First-principles data

| compound | symmetry | case | method | remark | result | expt. |
|---|---|---|---|---|---|---|
| AlAs(110) surface | - | - | r2SCAN | - | E_vac − E_VBM 5.62 eV | AlAs (F-43m): ionisation energy = 6 eV |
| Zr2PbC | P63/mmc | spin-orbit: if heavy | the Boltzmann equation for a metal (on r²SCAN's electron-phonon coupling, with PBEsol's spin-orbit correction) | - | electron-phonon resistivity ρe-ph at T = 300 K 21.54 uOhm cm; electrical resistivity due to phonon scattering at 300 K in the direction of highest conductivity (r²SCAN plus any spin-orbit coupling correction) 15.81 uOhm cm; resistivity anisotropy ρ_max/ρ_min (r2SCAN, with any spin-orbit correction) 4.94; electron MFP at 300 K (r²SCAN, incl. SOC correction if any) 7.2 nm; electron Drude lifetime τD at T = 300 K from r2SCAN, with spin–orbit correction if any 10.4 fs; line resistivity at 8 nm linewidth and 300 K (square cross-section, r2SCAN with any spin-orbit coupling correction) 25.2 uOhm cm | - |
| tetragonal AgGaS2 | - | temperature: 300 | PBEsol | - | largest principal value of the PBEsol BTE lattice thermal conductivity tensor at 300 K 1.44 W/mK; average κL at 300 K without isotope scattering (PBEsol, phonon BTE) 1.39 W/mK; τ_4ph⁻¹/τ_tot⁻¹ of heat-carrying modes (300 K, BTE, PBEsol) 30.9 %; phonon mean free path at 50% cumulative lattice thermal conductivity at 300 K (BTE, PBEsol) 17.9 nm; lattice thermal conductivity along the a axis at 300 K from the Boltzmann transport equation with the PBEsol functional 1.44 W/mK; b-axis lattice thermal conductivity κ_lat at 300 K (PBEsol, phonon BTE) 1.44 W/mK | thermal conductivity = 1.5 W/(m K) (in the basal plane, 293 K) |
| BaGeO3 | P63/mmc | element: Ba | harmonic phonons in HSE06 (as a correction to r²SCAN's) | - | minimum Γ-point optical mode frequency with the HSE06 hybrid functional (imaginary modes negative) -43 cm-1; highest Γ-point phonon frequency without LO-TO splitting (HSE06) 693 cm-1; HSE06 frequency of the lowest cell-doubling zone-boundary mode (imaginary modes shown as negative) -45 cm-1; largest imaginary phonon frequency (HSE06, given as negative, 0 if none) -45 cm-1; phonon ω_max (HSE06) 693 cm-1 | - |
| ScPb3 | Pm-3m | - | r²SCAN, with independent particles | - | film extinction coefficient at 365 nm 3.57; film n at 365 nm 1.74 | - |
| SrCa3Mg4Si8O24 | P2 | - | r²SCAN+rVV10 | - | G-modulus 76 GPa; tensile modulus 189 GPa | - |
| FeSi3 | P21/m | - | r2SCAN | - | G-modulus 106 GPa; tensile modulus 260 GPa | - |
| C14 Laves phase Li2Ca | P63/mmc | - | vdW-DF-cx | - | ΔEf -0.02 eV atom⁻¹ | formation enthalpy = -8.099 kJ/mol (solution calorimetry in liquid Al) |
| Sc2CuSe | Cmcm | - | HSE06 | - | thermal-conductivity-weighted median phonon mean free path at 300 K from HSE06 BTE calculations 10.8 nm; 4ph share of the total scattering rate of heat-carrying phonons at 300 K (HSE06 phonon BTE) 10.9 % | - |
| TaNbO4 | I41/a | - | HSE06, of the electrons alone, at long wavelengths | - | RI 2.655; linear birefringence 0.214 | - |
| SiTeS | P21/c | - | r²SCANh | - | net spin moment 0.00 μ_B/atom | - |
| ZrVF6 | Fm-3m | - | r2SCAN | - | density ρ 3.15 g/cm^3; energy above the convex hull of competing phases 0 meV atom⁻¹; cohesive energy (E_coh) 5.62 eV atom⁻¹ | - |
| Rb2CuTaTe4 | Fddd | - | perturbation theory (r²SCAN) | - | electronic dielectric constant supplied to AMSET 5.9 | - |
| PbY5Te4 | Immm | - | r²SCAN+rVV10 | - | density ρ 6.57 g/cm^3; cohesive energy (E_coh) 4.92 eV atom⁻¹; density of states at the Fermi level 0.432 per eV per atom | - |
| HfSb | Cmcm | - | rev-vdW-DF2 | - | ΔEf -0.55 eV atom⁻¹ | - |
| Cu4TiTe4 | P-43m | - | r2SCAN | - | volume per atom 23.8 A^3/atom | - |
| Cu2TiSe3 | C2/m | - | r²SCAN+rVV10 | - | net spin moment 0.00 μ_B/atom | - |
| FeGa2Al6 | P-62m | - | r2SCAN | - | density ρ 4.27 g/cm^3; energy above the convex hull of competing phases 57 meV atom⁻¹; cohesive energy (E_coh) 3.59 eV atom⁻¹; density of states at the Fermi level 0.23 per eV per atom | - |
| Cs2IrOCl5 | I4mm | - | time-dependent LDA | - | energy of the dominant peak in the electron energy-loss spectrum from time-dependent DFT 22.6 eV | - |
| Sc3Ni4Ge2Si2 | Immm | - | r2SCAN | - | density ρ 5.91 g/cm^3; energy above the convex hull of competing phases 75 meV atom⁻¹; cohesive energy (E_coh) 5.12 eV atom⁻¹; density of states at the Fermi level 0.54 per eV per atom | - |
| BaLa2PtO5 | P4/mbm | temperature: 300 | PBEsol | - | largest principal value of the PBEsol BTE lattice thermal conductivity tensor at 300 K 2.45 W/mK; average κL at 300 K without isotope scattering (PBEsol, phonon BTE) 2.37 W/mK; τ_4ph⁻¹/τ_tot⁻¹ of heat-carrying modes (300 K, BTE, PBEsol) 12.9 %; phonon mean free path at 50% cumulative lattice thermal conductivity at 300 K (BTE, PBEsol) 6.4 nm; lattice thermal conductivity along the a axis at 300 K from the Boltzmann transport equation with the PBEsol functional 2.32 W/mK; b-axis lattice thermal conductivity κ_lat at 300 K (PBEsol, phonon BTE) 2.32 W/mK | - |
| ZnCrO4 | Cmcm | - | the Bethe-Salpeter equation (on r²SCAN's bands, from G0W0's gap) | - | calculated energy of the lowest optically active exciton (with Eg from G0W0) 3.20 eV | - |
| Cd6SnO8 | Fm-3m | - | r2SCAN | - | compression modulus 132 GPa | - |
| CsInI2 | R-3m | - | r²SCAN+rVV10 | - | compression modulus 14 GPa | - |
| Pr2OS2 | P21/c | - | HSE06 | 4f levels left out | calculated Eg 3.24 eV | - |
| InGaAsP | R3m | - | r2SCAN | - | compression modulus 68 GPa | - |
| Cr2Ta2O11 | R-3m | - | r2SCAN | - | net spin moment 0.00 μ_B/atom | - |
| half-Heusler ZrIrAs | - | - | r2SCAN | - | κ_lat along the a axis at 300 K from the phonon Boltzmann equation in r2SCAN 12.48 W/mK; κL along b at 300 K (r2SCAN, phonon BTE) 12.48 W/mK; c-axis lattice thermal conductivity at 300 K from the Boltzmann transport equation with r2SCAN 12.48 W/mK; phonon mean free path at 50% cumulative lattice thermal conductivity at 300 K (BTE, r2SCAN) 52.9 nm; mean κ_lat at 300 K with no phonon–isotope scattering (r2SCAN phonon BTE) 12.76 W/mK; Γ_4ph/Γ_total of heat-carrying phonons at 300 K (r2SCAN, BTE) 4.1 % | - |
| Ti2GeSi | P21/m | (011) surface | r2SCAN | - | E_vac − EF 4.07 eV | - |
| chalcopyrite MgSnAs2 | I-42d | - | full matrix elements in PBEsol, on HSE06's bands | - | electron mobility μe (full matrix elements) 4100 cm² V⁻¹ s⁻¹ | - |
| Lu2HgO4 | C2/m | - | r2SCAN | - | volume per atom 14.0 A^3/atom | - |
| HfNb2C | Cmmm | - | r2SCAN | - | ΔEf -0.45 eV atom⁻¹ | - |